Simulation summary

Within DFT (PBE), Tl2Pb2CuO6 (space group I4/mmm) is found to have a lattice parameter along the a axis of 3.831 Å, a lattice parameter c of 23.29 Å, a density of 9.547 g/cm^3 and a mean nearest-neighbour (NN) spacing of 2.117 Å.

Within DFT-LDA, a nanosheet of MoSeTe (remark: doubtful) is found to have an electron affinity (EA) of 4.23 eV.

Within r2SCAN meta-GGA, SnPb2SeTe2 (space group #8) (remark: doubtful) is found to have a hole effective mass (harmonic mean over directions) of 0.138 m_0.

ordered CdSe0.5Te0.5 (space group #156) was studied in r2SCAN+rVV10+SOC, where its volume per atom equals 31.4 Å3/atom.

SnMg2SiN4 (space group #82) (ε_biax = +3% in the (100) plane) was studied in mBJ, where its electron effective mass m* equals 0.32 m_0.

Ta2Ti2Si3Ge (space group #25) (ε_biax = +1.2% in the (001) plane) was studied in DFT (PBE), where its near-Fermi-level density of states (DOS, window half-width ≈ 0.2 eV) equals 0.518 states/eV per atom.

cubic VSrO3 (space group #221) (ε_biax = -0.5% in the (111) plane) was studied in DFT (PBEsol), where its near-Fermi-level density of states (DOS, window half-width ≈ 0.2 eV) equals 0.307 states/eV per atom, its largest single-site spin moment (m_max) equals 0.000 Bohr magnetons, its strain-induced change in total energy equals 0.750 meV/atom and its mean in-plane stress (negative in compression) equals -2.067 GPa.

SrZnVO4 (space group I4mm) was studied in DFT (PBEsol), where its near-Fermi-level density of states (DOS, window half-width ≈ 0.2 eV) equals 0.496 states/eV per atom, its near-EF spin polarization equals 72.60 % and its largest single-site spin moment (m_max) equals 0.609 Bohr magnetons.

Within rev-vdW-DF2, h-BN (space group #194) is found to have a lattice parameter along the a axis of 2.513 Å, a lattice parameter c of 6.569 Å, a density of 2.295 g/cm^3, a mean nearest-neighbour (NN) spacing of 1.451 Å and a shortest B–X distance (X any atom) of 1.451 Å. When it is measured, a = 2.51, c = 6.7 Å (hexagonal (B12)) and the density is 2.26 g/cm³ (hexagonal).

ReO3-type WO3 was studied in DFT (PBEsol) (remark: doubtful), where its frequency of the lowest Γ-point optical mode (negative values denote imaginary frequencies) equals -271.2 cm-1.

Nb2ZrN3 (space group #164) was studied in DFT (PBE), where its ΔEf equals -1.26 eV/atom.

W3MoSe4Te4 (space group Pmm2) (-1% uniaxial strain along [001]) was studied in PBE0@PBE, where its theoretical band gap equals 1.74 eV.

PtVGeSi (space group Pm) was studied in DFT (PBEsol), where its ⟨d⟩ from the V site to its 10 NNs equals 2.675 Å.

Within DFT (PBE), orthorhombic tridymite (SiO2) (space group C2221) is found to have a lattice parameter along the a axis of 5.028 Å, a b-axis lattice constant of 8.907 Å, a lattice parameter c of 8.402 Å, a density of 2.121 g/cm^3, a mean nearest-neighbour (NN) spacing of 1.631 Å and a shortest bond length from O to its first coordination sphere of 1.625 Å. Experimentally, SiO2 (C2221) has a = 5.034, b = 8.755, c = 8.212 Å (diffraction, on the paper's own axes) and a density of 2.26 g/cm³ (α-tridymite).

Li3In2 (space group R-3m) was studied in DFT (PBE), where its lattice parameter along the a axis equals 4.756 Å, its lattice parameter c equals 14.63 Å, its density equals 4.352 g/cm^3 and its mean nearest-neighbour (NN) spacing equals 2.852 Å. In experiments on it, a = 4.748, c = 14.74 Å (diffraction).

LuLaS3 (space group #156) was studied in PET-OMat-S (machine-learned potential), where its volume per atom equals 24.6 Å3/atom.

Within DFT (PBEsol), AgNiMn2Sb2 (space group #160) is found to have a near-Fermi-level density of states (DOS, window half-width ≈ 0.2 eV) of 0.307 states/eV per atom, a near-EF spin polarization of 17.89 % and a largest single-site spin moment (m_max) of 3.867 Bohr magnetons.

A nanosheet of MoSe2 was studied in RPBE, where its electron affinity (EA) equals 3.86 eV.

Within AM05+U, ordered CdSe0.4Te0.6 (space group #119) is found to have a theoretical minimum direct band gap of 0.506 eV.

CuBiSrSe3 (space group #63) was studied in DFT (PBE), where its density equals 6.412 g/cm^3, its mean nearest-neighbour (NN) spacing equals 2.697 Å, its lattice parameter along the a axis equals 4.175 Å, its b-axis lattice constant equals 13.54 Å, its lattice parameter c equals 10.94 Å and its mean distance between the Se site and its first-shell neighbors equals 2.543 Å.

chalcopyrite ZnSiAs2 (space group #122) (ε_biax = -3% in the (100) plane) was studied in HSE06@PBE, where its theoretical minimum direct band gap equals 1.459 eV. As measured, unstrained ZnSiAs2 (chalcopyrite, I-42d) has a smallest direct gap of 2.13 eV (298 K).

NiGdGeSi2 (space group #10) was studied in PBE+U, where its ΔEf equals -0.62 eV/atom.

Within PET-OMat-S (machine-learned potential), ordered Ga0.2In0.8N (space group #160) is found to have a frequency of the lowest Γ-point optical mode (negative values denote imaginary frequencies) of 54.47 cm-1.

Ca4PSbO (space group #107) was studied in MACE-MPA-0 (machine-learned potential), where its elastic tensor component C44 equals 32.46 GPa.